Simulation summary

HSE06 run on GeBi2Te4 (space group R-3m), Rh substituting for Ge, 1 in 4 finished: calculated maximum gap around the Fermi energy = 0.629 eV, calculated energy of the lowest unoccupied state relative to the highest occupied state = 0.000 eV; vs experiment: undoped GeBi2Te4 (R-3m): band gap = 0.18 eV
optB86b-vdW run on TlP5 (space group Pmc21), Se substituting for P (site 4 of 8), 1 in 20 finished: calculated maximum gap around the Fermi energy = 0.401 eV, calculated energy of the lowest unoccupied state relative to the highest occupied state = 0.000 eV
HSE12 run on magnesium mercury zinc telluride (MgHg2ZnTe4) (space group R3m) finished: calculated maximum gap around the Fermi energy = 1.020 eV, calculated energy of the lowest unoccupied state relative to the highest occupied state = 1.020 eV
DD-PBE0 run on calcium tin sulfide (Ca2SnS4) (space group Pbam), neutral S-on-Sn antisite defect, 28-atom supercell finished: calculated maximum gap around the Fermi energy = 2.034 eV, calculated energy of the lowest unoccupied state relative to the highest occupied state = 2.034 eV; vs experiment: undoped Ca2SnS4 (orthorhombic): band gap = 2.32 eV
GW (G0W0@HSE06) run on perovskite potassium metatantalate, neutral O self-interstitial, 40-atom supercell finished: calculated maximum gap around the Fermi energy = 3.035 eV, calculated energy of the lowest unoccupied state relative to the highest occupied state = 3.035 eV; vs experiment: undoped KTaO3 (Pm-3m): band gap = 3.6 eV (powder, diffuse reflectance absorption spectroscopy)
r2SCAN run on CuFeBr3I (space group P1), Br-site S (site 2 of 3), 1/12 substitution finished: calculated maximum gap around the Fermi energy = 0.378 eV, calculated energy of the lowest unoccupied state relative to the highest occupied state = 0.148 eV
B3LYP run on dicalcium stannate (space group Pbam), Ca-site Zn, 1/8 substitution finished: calculated maximum gap around the Fermi energy = 4.520 eV, calculated energy of the lowest unoccupied state relative to the highest occupied state = 4.520 eV; vs experiment: undoped Ca2SnO4 (Pbam): band gap = 5.05 eV
LDA run on Al7P6As (space group Imm2) finished: calculated maximum gap around the Fermi energy = 1.297 eV, calculated energy of the lowest unoccupied state relative to the highest occupied state = 1.297 eV
HSE06 run on Cu2HfS2Se (space group P-1), Se-site As, 1/4 substitution finished: calculated maximum gap around the Fermi energy = 0.785 eV, calculated energy of the lowest unoccupied state relative to the highest occupied state = 0.000 eV
HSE06 run on strontium zinc oxide (SrZn2O3) (space group Immm), Zn-site Hg, 1/18 substitution finished: calculated maximum gap around the Fermi energy = 2.575 eV, calculated energy of the lowest unoccupied state relative to the highest occupied state = 2.575 eV
HSE06 run on Ga3B4P7 (space group I-4m2), Ga-site Ge (site 2 of 2), 6.67% Ge substitution finished: calculated maximum gap around the Fermi energy = 0.919 eV, calculated energy of the lowest unoccupied state relative to the highest occupied state = 0.000 eV
r2SCAN run on MnGa2S3Te (space group P1) finished: calculated maximum gap around the Fermi energy = 1.622 eV, calculated energy of the lowest unoccupied state relative to the highest occupied state = 1.622 eV
HSE06 run on yttrium scandium indium nitride (YSc2In3N6) (space group P4/mmm), Y-site Sr, 1/4 substitution (remark: doubtful: the moment doesn't fit the electron count, so bands are partly filled on this k-mesh) finished: calculated maximum gap around the Fermi energy = 1.164 eV, calculated energy of the lowest unoccupied state relative to the highest occupied state = 0.000 eV, total spin magnetic moment of the cell = 0.750 Bohr magnetons, highest spin magnetic moment among all atomic sites = 0.076 Bohr magnetons
HSE06 run on AuGa5Te8 (space group C2), neutral Te interstitial, 56-atom cell (remark: doubtful) finished: calculated maximum gap around the Fermi energy = 0.449 eV, calculated energy of the lowest unoccupied state relative to the highest occupied state = 0.449 eV
PBE0 run on GaAl6P2As5 (space group R3m) finished: calculated maximum gap around the Fermi energy = 2.617 eV, calculated energy of the lowest unoccupied state relative to the highest occupied state = 2.617 eV
HSE06 run on w-boron nitride (space group P63mc), B-site Fe, 1/36 substitution finished: calculated maximum gap around the Fermi energy = 2.966 eV, calculated energy of the lowest unoccupied state relative to the highest occupied state = 2.966 eV, total spin magnetic moment of the cell = 5 Bohr magnetons, highest spin magnetic moment among all atomic sites = 3.622 Bohr magnetons; vs experiment: undoped BN (hexagonal, P63/mmc): band gap = 6.4 eV (approximate)
HSE06 run on thallium mercury gallium fluoride (TlHgGaF6) (space group P312), Tl-site In, 25% In substitution finished: calculated maximum gap around the Fermi energy = 3.265 eV, calculated energy of the lowest unoccupied state relative to the highest occupied state = 3.265 eV
HSE06 run on cesium lead iridium hydride (CsPbIrH6) (space group P3m1), neutral Pb monovacancy, 72-atom supercell finished: calculated maximum gap around the Fermi energy = 1.666 eV, calculated energy of the lowest unoccupied state relative to the highest occupied state = 0.300 eV
HSE06 run on stannite Cu2ZnSiTe4 (space group I-42m), Zn-site Ag, 1/4 substitution finished: calculated maximum gap around the Fermi energy = 0.997 eV, calculated energy of the lowest unoccupied state relative to the highest occupied state = 0.000 eV; vs experiment: undoped Cu2ZnSiTe4 (stannite, I-42m): band gap = 1.47 eV (300 K, direct)
GW (G0W0@r2SCAN) run on lead tin telluride (Pb3SnTe4) (space group R-3m), Te-site Se (next to 3 Pb and 3 Sn), 1/16 substitution (remark: doubtful: the cells may differ in a second way, such as a distortion that only some of them made, so their differences needn't come from the stated change) finished: calculated maximum gap around the Fermi energy = 0.703 eV, calculated energy of the lowest unoccupied state relative to the highest occupied state = 0.703 eV
HSE06+D3(BJ) run on BiS2 (space group C2/m) finished: calculated maximum gap around the Fermi energy = 1.706 eV, calculated energy of the lowest unoccupied state relative to the highest occupied state = 1.706 eV; vs experiment: band gap = 1.1 eV (monoclinic high-pressure phase, powder, UV-Vis-NIR spectroscopy)
PBEsol run on NaBGeO4 (space group I-4), Pb substituting for Na, 1 in 8 finished: calculated maximum gap around the Fermi energy = 3.708 eV, calculated energy of the lowest unoccupied state relative to the highest occupied state = 0.000 eV
r2SCANh run on SrH2S2 (space group P-3m1), neutral Sr monovacancy, 45-atom supercell finished: calculated maximum gap around the Fermi energy = 4.013 eV, total spin magnetic moment of the cell = 2 Bohr magnetons
r2SCAN+rVV10 run on K2MgH4Cr2O10 (space group P-1), O-site Cl (site 2 of 5), 1/20 substitution (remark: doubtful) finished: calculated maximum gap around the Fermi energy = 2.116 eV
LDA run on Na2H4BO4Cl (space group P4/nmm), Cl-site Te, 1/4 substitution finished: calculated maximum gap around the Fermi energy = 3.516 eV, calculated energy of the lowest unoccupied state relative to the highest occupied state = 0.000 eV
OFR2 run on CdZn5Se3Te3 (space group Cm), Zn-site Li (site 3 of 5), 1/15 substitution finished: calculated maximum gap around the Fermi energy = 1.240 eV, calculated energy of the lowest unoccupied state relative to the highest occupied state = 0.000 eV
DD-r2SCANH run on SrCuSF (space group P4/nmm) finished: calculated maximum gap around the Fermi energy = 3.589 eV, calculated energy of the lowest unoccupied state relative to the highest occupied state = 3.589 eV; vs experiment: band gap = 3.1 eV
r2SCAN run on RbMgH2F (space group P4/mmm), neutral Mg self-interstitial, 40-atom supercell finished: calculated maximum gap around the Fermi energy = 2.336 eV, calculated energy of the lowest unoccupied state relative to the highest occupied state = 1.173 eV
HSE06 run on indium gallium phosphide (InGa5P6) (space group R3) finished: calculated maximum gap around the Fermi energy = 2.013 eV, calculated energy of the lowest unoccupied state relative to the highest occupied state = 2.013 eV
PBEsol run on Al5Sb3Te3 (space group Pm), Te-site I (2-fold site), 1/9 substitution finished: calculated maximum gap around the Fermi energy = 1.052 eV, calculated energy of the lowest unoccupied state relative to the highest occupied state = 0.000 eV
r2SCAN50 run on cesium gold zinc telluride (CsAuZnTe2) (space group Cmme), Au-site Hg, 12.5% Hg substitution (remark: doubtful) finished: calculated maximum gap around the Fermi energy = 2.849 eV
r2SCAN run on PbSn4S5 (space group I4) finished: calculated maximum gap around the Fermi energy = 0.481 eV, calculated energy of the lowest unoccupied state relative to the highest occupied state = 0.481 eV